compound & space group & case & theory & remark & result & measured \\
\hline
Co$_2$Ag$_2$Ni & I4mm, tetragonal & - & HSE06 & doubtful: it includes the strain energy of another functional's geometry & ΔH$_f$ 0.12 eV/atom & - \\
Ca3Sc2HfO9 & P-3m1 & on the lattice of Ba3Sc2HfO9 & PBEsol & - & DOS near E$_F$ (about ±0.4 eV) 0.743 states/eV per atom & - \\
HfCo$_6$Sn & P4/mmm, tetragonal & - & mBEEF & doubtful & atomic volume 13.2 Å3/atom & - \\
SrNiTeO6 & P312 & - & PBEsol & without LO-TO splitting & ω$_{max}$(Γ) 680 cm^-1 & - \\
layered lithium chromite & R$\bar{3}$m, rhombohedral & +1.6% uniaxial strain along [0001] & PBEsol & not the ground state & total magnetic moment per atom 0.75 μB/atom & - \\
CoCu$_2$Ni$_2$ & I4mm, tetragonal & - & PET-OMat-S (machine-learned potential) & - & ΔH$_f$ 0.05 eV/atom & - \\
ordered MnCoPdGa$_{0.5}$Al$_{0.5}$ & P$\bar{4}$m2, tetragonal & - & HSE06 & - & atomic volume 13.9 Å3/atom & - \\
Nb$_2$Sn$_3$S$_{10}$ & C2/m, monoclinic & - & r2SCAN+rVV10+SOC & doubtful: it includes the strain energy of another functional's geometry & ΔH$_f$ -0.81 eV/atom & - \\
WCo7 & Fm-3m & +1% biaxial strain in the (001) plane & PBEsol & - & atomic volume 10.9 Å3/atom & - \\
tin monocarbide & P6$_3$mc, hexagonal & -0.8% uniaxial strain along [11-20] & LDA & - & conduction-band effective mass 0.10 m_e & - \\
Y$_2$ZnSnO$_6$ & C2/m, monoclinic & - & WC & - & calculated E$_{gap}$ 2.52 eV & - \\
NbNO$_2$F$_6$ & C2/m, monoclinic & at 1.5 GPa & HSE06+D3(BJ) & - & calculated minimum direct energy gap 6.057 eV & - \\
RbAlS2 & C2/c & - & r2SCAN0 & - & photon energy at which the absorption coefficient reaches 10 μm⁻¹ 6.266 eV; optical reflectivity at a wavelength of 589 nm 8.825 %; real refractive index (589 nm) 1.845; 589 nm extinction coefficient 0.000; real refractive index (193 nm) 2.487; 193 nm extinction coefficient 0.191 & - \\
ordered Ca$_2$Cu$_4$Si$_{0.5}$Ge$_{0.5}$As$_3$ & I$\bar{4}$2m, tetragonal & - & OFR2 & - & calculated E$_{gap}$ 0.00 eV & - \\
Mn$_2$Fe$_3$Pt$_2$Ni & Pmm2, orthorhombic & at 3 GPa & HSE06 & not the ground state; doubtful: it relaxed to a cell whose proportions differ from the given one's by over 8% & atomic volume 13.9 Å3/atom & - \\
Sr$_3$PtAl$_2$InSb$_2$ & Amm2, orthorhombic & - & PET-OMAD-S (machine-learned potential) & - & bulk elastic modulus 49 GPa & - \\
Mn$_2$Ge & P6$_3$/mmc, hexagonal & -2% uniaxial strain along [0001] & r2SCAN & - & total magnetic moment per atom 1.87 μB/atom & - \\
ordered TiW$_{0.5}$Mo$_{0.5}$C$_2$ & C2/m, monoclinic & - & PBEsol & - & ΔH$_f$ -0.53 eV/atom & - \\
Li$_2$PtBr$_6$ & Fm$\bar{3}$m, cubic & - & LDA & - & conduction-band effective mass 0.31 m_e & - \\
Ta3O8 & Pmma & +0.75% uniaxial strain along [010] & r2SCAN & - & longest center-to-vertex distance in the O coordination polyhedron 2.119 Å; mean transverse strain ε$_{trans}$ -0.083 % & - \\
C$_5$H$_5$BO$_4$ & P2$_1$/c, monoclinic & -1.2% biaxial strain in the (001) plane & DD-RSH-CAM & - & calculated E$_{gap}$ 5.20 eV & - \\
Mn$_4$Pt$_2$CuAu & C222, orthorhombic & - & HSE06 & - & total magnetic moment per atom 0.02 μB/atom & - \\
4H-germanium & - & +3% shear strain between [0001] and [11-20] & GFN1-xTB (tight binding) & without LO-TO splitting & ω$_{max}$(Γ) 232 cm^-1 & unstrained Ge (Fd-3m): highest zone-centre phonon = 301 cm⁻¹ (Raman spectroscopy) \\
ordered Ti$_{1.5}$Zr$_{0.5}$BiP & P$\bar{6}$m2, hexagonal & - & r2SCAN & - & length of lattice vector a 3.726 Å; lattice parameter c 26.08 Å; mass per unit volume 7.569 g/cc; mean NN distance 2.596 Å; d$_{min}$(Bi–first shell) 2.913 Å; longest center-to-vertex distance in the Bi coordination polyhedron 3.020 Å & - \\
KNp$_2$Te$_6$ & Immm, orthorhombic & +1% biaxial strain in the (001) plane & MACE-MPA-0 (machine-learned potential) & - & strain-induced change in total energy 1.320 meV/atom; avg. in-plane stress (+ = tension) 0.611 GPa & - \\
Ca$_2$Fe$_2$N$_3$ & C2/m, monoclinic & -0.8% uniaxial strain along [010] & PBEsol+DMFT & - & largest long-lived d-shell local moment in the paramagnetic state 1.071 Bohr magnetons; maximum short-time (τ = 0) d-shell moment 2.187 Bohr magnetons; m*/m$_{band}$ 2.180 & - \\
ZrMnCoSn & F$\bar{4}$3m, cubic & - & HISS & - & Poisson's ratio (Hill) 0.215; longitudinal sound speed in the polycrystalline material 6.347 km s⁻¹; S-wave velocity of the polycrystalline material 3.825 km s⁻¹; θ$_D$^el 512.0 K & - \\
W$_3$Ti$_2$Si$_2$C$_7$ & R3m, rhombohedral & at 6 GPa & BEEF-vdW & doubtful: the average over energy may be far from the value at the Fermi level itself, and can even change the other way & DOS near E$_F$ (about ±0.4 eV) 0.399 states/eV per atom & - \\
LaMnSbO6 & P312 & +2% biaxial strain in the (0001) plane, other dimensions held & r2SCAN+rVV10 & - & total magnetic moment per atom 0.33 μB/atom & - \\
FeCoGa & I4mm & - & r2SCAN & doubtful & arithmetic mean of the Voigt and Reuss shear moduli 67.34 GPa; Young's modulus E in the Hill approximation 176.0 GPa; stiffness matrix element C11 200.3 GPa; stiffness matrix element C12 126.6 GPa; stiffness matrix element C13 129.4 GPa; stiffness matrix element C33 193.9 GPa & - \\
ordered In$_{0.6}$Al$_{0.4}$P$_{0.6}$Sb$_{0.4}$ & Imm2, orthorhombic & - & PET-OMat-S (machine-learned potential) & - & arithmetic mean of the Voigt and Reuss shear moduli 27.74 GPa; Young's modulus E in the Hill approximation 71.07 GPa; Poisson's ratio (Hill) 0.281; empirical Vickers hardness estimate 4.189 GPa; longitudinal sound speed in the polycrystalline material 4.542 km s⁻¹; S-wave velocity of the polycrystalline material 2.507 km s⁻¹ & - \\
SrTe$_3$ & P$\bar{4}$2$_1$m, tetragonal & - & GAM & - & θ$_D$^el 118.0 K & - \\